With r2SCAN meta-GGA, we obtain for orthorhombic MnPt3O6 (Cmmm) a largest atomic magnetic moment of 4.21 μ_B, a magnetisation μ0M of 0.00 T and an E(lowest non-FM order) − E(FM) of -21 meV per magnetic atom.
With r2SCAN meta-GGA, we obtain for orthorhombic Na4Ag3F8 (Cmmm) (remark: the magnetic order is undecided) a largest atomic magnetic moment of 0.37 μ_B, a magnetisation μ0M of 0.06 T, an absolute value of the spin polarization at EF of 96 % and an E(lowest non-FM order) − E(FM) of 0.3 meV per magnetic atom.
Calculations on orthorhombic VCrB (Cmcm) with r2SCAN meta-GGA yield a largest atomic magnetic moment of 1.85 μ_B, a magnetisation μ0M of 0.00 T, an absolute value of the spin polarization at EF of 0.0 % and an E(lowest non-FM order) − E(FM) of -55 meV per magnetic atom.
With r2SCAN+U, we obtain for triclinic Ca5Mn4O10 (P-1) (remark: the magnetic order is undecided) a largest atomic magnetic moment of 4.10 μ_B, a magnetisation μ0M of 0.09 T and an E(lowest non-FM order) − E(FM) of -2.4 meV per magnetic atom.
With r2SCAN+U, we obtain for monoclinic FePdF5 (C2) a largest atomic magnetic moment of 3.97 μ_B and a magnetisation μ0M of 0.39 T.
With r2SCAN meta-GGA, we obtain for cubic Ti7W (Im-3m) a largest atomic magnetic moment of 0.88 μ_B, a magnetisation μ0M of 0.00 T, an absolute value of the spin polarization at EF of 0.0 % and an E(lowest non-FM order) − E(FM) of -11 meV per magnetic atom.
Calculations on Sc3Ti3Al2Ge2 (P21/m) with GGA-PBE yield a largest atomic magnetic moment of 0.42 μ_B, a magnetisation μ0M of 0.00 T, an absolute value of the spin polarization at EF of 0.0 % and an E(lowest non-FM order) − E(FM) of -8 meV per magnetic atom.
Calculations on monoclinic Cs5Na4Ce3F18 (Cm) with r2SCAN+U (remark: the magnetic order is undecided) yield a largest atomic magnetic moment of 0.93 μ_B, a magnetisation μ0M of 0.06 T and an E(lowest non-FM order) − E(FM) of 0.0 meV per magnetic atom.
Calculations on monoclinic K4MgCr2F11 (C2/c) with HSE06 hybrid DFT yield a largest atomic magnetic moment of 3.12 μ_B, a magnetisation μ0M of 0.00 T and an E(lowest non-FM order) − E(FM) of -4 meV per magnetic atom.
With r2SCAN meta-GGA, we obtain for hexagonal CrMnGaC (P6_3mc) a largest atomic magnetic moment of 2.76 μ_B, a magnetisation μ0M of 0.00 T, an absolute value of the spin polarization at EF of 0.0 % and an E(lowest non-FM order) − E(FM) of -5 meV per magnetic atom.
Calculations on tetragonal Np3Zr3Ru4Bi2 (P4/mmm) with GGA-PBE yield a largest atomic magnetic moment of 4.32 μ_B, a magnetisation μ0M of 0.58 T, an absolute value of the spin polarization at EF of 78 % and an E(lowest non-FM order) − E(FM) of 1 meV per magnetic atom.
Calculations on CoNiGa2 (P4/mmm) with r2SCAN meta-GGA yield a largest atomic magnetic moment of 0.89 μ_B, a magnetisation μ0M of 0.00 T, an absolute value of the spin polarization at EF of 0.0 % and an E(lowest non-FM order) − E(FM) of -4 meV per magnetic atom.
Calculations on orthorhombic Li2CoBr2Cl2 (Cmmm) with r2SCAN+rVV10 yield a largest atomic magnetic moment of 2.58 μ_B, a magnetisation μ0M of 0.00 T and an E(lowest non-FM order) − E(FM) of -6 meV per magnetic atom.
With r2SCAN meta-GGA, we obtain for tetragonal ThMnCoSi2 (I4/mmm) a largest atomic magnetic moment of 3.50 μ_B, a magnetisation μ0M of 0.11 T, an absolute value of the spin polarization at EF of 12 % and an E(lowest non-FM order) − E(FM) of -28.7 meV per magnetic atom.
With r2SCAN meta-GGA, we obtain for monoclinic nickel chromite (C2/m) (remark: the magnetic order is undecided) a largest atomic magnetic moment of 2.39 μ_B, a magnetisation μ0M of 0.16 T and an E(lowest non-FM order) − E(FM) of -87 meV per magnetic atom. As measured, NiCr2O4 (Fddd) has an ordered moment of 1.83 μB (for Ni, 2 K, neutron powder diffraction). As measured, NiCr2O4 (phase not stated) has a saturation moment per atom of 0.043 μB (saturation magnetisation at low temperature).
With r2SCAN meta-GGA, we obtain for tetragonal Y2V2O3Se2 (I4/mmm) a largest atomic magnetic moment of 1.85 μ_B, a magnetisation μ0M of 0.00 T and an E(lowest non-FM order) − E(FM) of -390 meV per magnetic atom.
Calculations on Ce2N (R-3m) with r2SCAN meta-GGA yield a largest atomic magnetic moment of 0.96 μ_B, a magnetisation μ0M of 0.00 T, an absolute value of the spin polarization at EF of 0.0 % and an E(lowest non-FM order) − E(FM) of -7 meV per magnetic atom.
With r2SCAN+U, we obtain for trigonal Cs2NaCeF6 (P-3m1) (remark: the magnetic order is undecided) a largest atomic magnetic moment of 0.93 μ_B, a magnetisation μ0M of 0.06 T and an E(lowest non-FM order) − E(FM) of 0.0 meV per magnetic atom.
With r2SCAN meta-GGA, we obtain for tetragonal Zn2TcO4 (P4_122) a largest atomic magnetic moment of 1.68 μ_B, a magnetisation μ0M of 0.00 T and an E(lowest non-FM order) − E(FM) of -27 meV per magnetic atom.
Calculations on orthorhombic Cu5Ni2O8 (Immm) with r2SCAN meta-GGA yield a largest atomic magnetic moment of 0.67 μ_B, a magnetisation μ0M of 0.06 T and an absolute value of the spin polarization at EF of 70 %.
Calculations on monoclinic BaFe2Se2S2 (Cm) with r2SCAN meta-GGA yield a largest atomic magnetic moment of 3.19 μ_B and a magnetisation μ0M of 0.00 T.
Calculations on orthorhombic PtSc2MoO6 (Cmmm) with r2SCAN meta-GGA yield a largest atomic magnetic moment of 1.26 μ_B, a magnetisation μ0M of 0.00 T and an E(lowest non-FM order) − E(FM) of -2 meV per magnetic atom.
Calculations on orthorhombic Rb2NiAs2 (Cmcm) with r2SCAN meta-GGA yield a largest atomic magnetic moment of 0.14 μ_B, a magnetisation μ0M of 0.04 T, an absolute value of the spin polarization at EF of 56 % and an E(lowest non-FM order) − E(FM) of 12 meV per magnetic atom.
With r2SCAN meta-GGA, we obtain for CePd2Al5 (Immm) a largest atomic magnetic moment of 0.99 μ_B, a magnetisation μ0M of 0.00 T, an absolute value of the spin polarization at EF of 0.0 % and an E(lowest non-FM order) − E(FM) of -4 meV per magnetic atom.
Calculations on cubic Cs2AgMnCl6 (Fm-3m) with r2SCAN+rVV10 yield a largest atomic magnetic moment of 3.92 μ_B, a magnetisation μ0M of 0.18 T, an absolute value of the spin polarization at EF of 100 % and an E(lowest non-FM order) − E(FM) of 68 meV per magnetic atom.
Calculations on monoclinic NaFe(AsO4)F (C2/c) with r2SCAN+U yield a largest atomic magnetic moment of 4.04 μ_B, a magnetisation μ0M of 0.00 T and an E(lowest non-FM order) − E(FM) of -45 meV per magnetic atom.
With GGA-PBE, we obtain for monoclinic Cu4NiSi2S7 (C2) a largest atomic magnetic moment of 0.90 μ_B, a magnetisation μ0M of 0.00 T, an absolute value of the spin polarization at EF of 0.0 % and an E(lowest non-FM order) − E(FM) of -13 meV per magnetic atom.
Calculations on tetragonal NaBaW2O6 (P4/mmm) with r2SCAN meta-GGA (remark: the magnetic order is undecided) yield a largest atomic magnetic moment of 0.14 μ_B, a magnetisation μ0M of 0.00 T, an absolute value of the spin polarization at EF of 0.0 % and an E(lowest non-FM order) − E(FM) of -1.5 meV per magnetic atom.
Calculations on V2MoO6 (C2/m) with r2SCAN+U yield a largest atomic magnetic moment of 1.07 μ_B, a magnetisation μ0M of 0.50 T, an absolute value of the spin polarization at EF of 100 % and an E(lowest non-FM order) − E(FM) of 30 meV per magnetic atom.
Calculations on monoclinic vanadium(III) bromide (C2/c) with r2SCAN+U+rVV10 yield a largest atomic magnetic moment of 1.79 μ_B, a magnetisation μ0M of 0.00 T and an E(lowest non-FM order) − E(FM) of -37.4 meV per magnetic atom.
Calculations on tetragonal RbCrSe (P4/nmm) with r2SCAN meta-GGA yield a largest atomic magnetic moment of 3.87 μ_B, a magnetisation μ0M of 0.00 T and an E(lowest non-FM order) − E(FM) of -350 meV per magnetic atom.
With r2SCAN+U, we obtain for orthorhombic dibarium ferrite (Imma) a largest atomic magnetic moment of 3.96 μ_B, a magnetisation μ0M of 0.00 T and an E(lowest non-FM order) − E(FM) of -268 meV per magnetic atom. When BaFeO2.5 (monoclinic vacancy-ordered perovskite, P21/c) is measured, the ordered moment is 3.8 μB (for Fe, 300 K, neutron powder diffraction).